First-principles data

Within DFT-PBE, CrFeCo2P2 [P-62m, No. 189] is found to have a formation energy of -0.53 eV/atom. Within DFT (r2SCAN), V12AlSn3 [Pmmm, No. 47] (at 20 GPa) is found to have an average volume per atom of 13.4 Å^3/atom. Within PBE+D3(BJ), TiZrS4 [P3m1] (+0.75% uniaxial strain along [11-20]) (remark: doubtful: the gap is so narrow that the bands may be inverted) is found to have a CBM effective mass of 0.98 m0. Within SevenNet-0 (machine-learned potential), Hf2ZrCN2 [C2] (+1.2% biaxial strain in the (001) plane) is found to have a strain energy Es of 4.009 meV/atom and a mean in-plane stress (negative in compression) of 4.316 GPa. Within MACE-MPA-0 (machine-learned potential), InS (indium(II) sulfide) [I4/mcm, No. 140] is found to have a minimum optical phonon frequency ω_min at the Γ point (imaginary modes negative) of -32.11 cm⁻¹. When unstrained NaS (R-3m) is measured, the volume is 26.23 Å³/atom (diffraction). alpha-disodium disulfide [P-62m, No. 189] (-3% uniaxial strain along [1-100]) was studied in PET-MAD-S 1.6 (machine-learned potential), where its average volume per atom equals 21.9 Å^3/atom. CuInBr4 [P2/m, No. 10] was studied in DFT (LDA) (remark: doubtful: the gap is so narrow that the bands may be inverted), where its harmonic mean of the directional hole effective masses equals 2.105 m0. Within DFT-PBEsol, a sheet of HfVS4 is found to have a vacuum work function of 5.80 eV. Within PET-OMat-S (machine-learned potential), SnWO5 [Pm, No. 6] (+2.25% biaxial strain in the (010) plane, other dimensions held) is found to have a strain energy Es of 14.42 meV/atom and a mean in-plane stress (negative in compression) of 6.681 GPa. MgO (magnesium monoxide) [Fm-3m, No. 225] was studied in DFT (r2SCAN), where its CBM effective mass equals 0.37 m0. Within DFT-PBEsol, Ta2NbCN2 [Pm, No. 6] is found to have a density of states N(E) averaged over approximately EF ± 0.2 eV of 0.223 states/eV per atom. As measured, unstrained InGaO3 (β-Ga2O3 type, C2/m) has a band gap of 3.3 eV (approximate). Within DFT (r2SCAN), InGaO3 [Cm, No. 8] (+2% uniaxial strain along [010], other dimensions held) is found to have a calculated electronic band gap of 1.75 eV. Na2BaMgP2O8 [P-3, No. 147] (-1.5% biaxial strain in the (0001) plane) was studied in HSE06@PBE, where its calculated lowest direct bandgap equals 7.180 eV. Mg2ZnCdO4 [P-4m2, No. 115] (-1% uniaxial strain along [110]) was studied in RPBE, where its calculated lowest direct bandgap equals 1.380 eV. RuCo2NiSi8 [C2/m, No. 12] (at 9 GPa) was studied in DFT (LDA), where its density of states N(E) averaged over approximately EF ± 0.4 eV equals 0.341 states/eV per atom. TiVC [P3m1] was studied in MACE-MPA-0 (machine-learned potential), where its formation energy equals -0.56 eV/atom. Within PBE+rVV10L, PbRuO3 [Pm-3m, No. 221] is found to have a density of states N(E) averaged over approximately EF ± 0.2 eV of 0.533 states/eV per atom, a spin polarization ratio near the Fermi energy of -7.92 % and a largest local spin magnetic moment μ_spin of 1.041 μB. Experiment gives unstrained SrTiO3 (Pm-3m) a volume of 11.91 Å³/atom (diffraction). Within DFT-PBE, tausonite (strontium titanium trioxide) (+2.4% uniaxial strain along [111]) is found to have an average volume per atom of 12.4 Å^3/atom. Measurements on Mg0.5Zn0.5O (alloy) find a band gap of 4.5 eV (film). Within HSE06@PBE, MgZnO2 [P3m1] (+3% biaxial strain in the (0001) plane) is found to have a calculated electronic band gap of 3.54 eV. Within PBE+D3(BJ), Al2SeS [P-6m2, No. 187] (+0.75% biaxial strain in the (0001) plane) is found to have a lattice constant a of 3.663 Å, a unit cell dimension c of 15.92 Å, a volumetric mass density of 2.961 g/cm3, an average nearest-neighbor distance of 2.389 Å, a shortest Se–neighbor distance in the first coordination shell of 2.434 Å and a longest Se bond length in the first coordination shell of 2.434 Å. Measurements on unstrained Ni2MnGa (phase not stated) find a band gap of 0 eV (metallic, no gap). Within DFT-PBEsol, Ni2MnGa [I4/mmm, No. 139] (+3% uniaxial strain along [100]) is found to have a calculated electronic band gap of 0.00 eV. Within rev-vdW-DF2, Ag2HfMoF12 [Cmmm] (at 6 GPa) (remark: doubtful) is found to have an average volume per atom of 13.2 Å^3/atom. Within rev-vdW-DF2, InB3N4 [Pmm2, No. 25] is found to have a volumetric mass density of 3.700 g/cm3, an average nearest-neighbor distance of 1.527 Å, a lattice constant a of 2.690 Å, a b of 6.611 Å, a unit cell dimension c of 5.129 Å and a ⟨dNN⟩ (In site, 3-fold coordination) of 1.889 Å. Within revPBE, Al3GaN4 [Pm-3m, No. 221] (at 4 GPa) is found to have an average volume per atom of 8.7 Å^3/atom. Measurements on KTaO3 (Pm-3m) find a volume of 12.69 Å³/atom (298 K, diffraction). Within MACE-MPA-0 (machine-learned potential), cubic potassium metatantalate is found to have an average volume per atom of 13.1 Å^3/atom. Within PBE+D3(BJ), NbMo3S4Se4 [P3m1, No. 156] (+1.5% biaxial strain in the (0001) plane) is found to have a density of states N(E) averaged over approximately EF ± 0.4 eV of 0.213 states/eV per atom, a strain energy Es of 5.629 meV/atom and a mean in-plane stress (negative in compression) of 3.373 GPa. Mg3CrO5 [P4/nmm] was studied in PBE+U, where its largest local spin magnetic moment μ_spin equals 2.000 μB. HfS2O6 [Pa-3, No. 205] was studied in MACE-MPA-0 (machine-learned potential) (remark: without LO-TO splitting), where its maximum zone-center phonon frequency (no LO-TO splitting) equals 944 cm⁻¹. Within DFT-PBEsol, WMoN2 [Pmc21] is found to have an average volume per atom of 9.9 Å^3/atom. CaCr4S8 [R-3m, No. 166] (spins alternating (10-10) planes) was studied in DFT-PBEsol, where its volumetric mass density equals 3.337 g/cm3 and its average nearest-neighbor distance equals 2.362 Å. Pb2HgH6 [I4/mmm] was studied in rev-vdW-DF2, where its DOS(EF) equals 0.152 states/eV per atom. Mn4O5 [Cmcm] was studied in DFT-PBE (remark: not the ground state), where its magnetic moment per atom equals 1.93 μ_B/atom.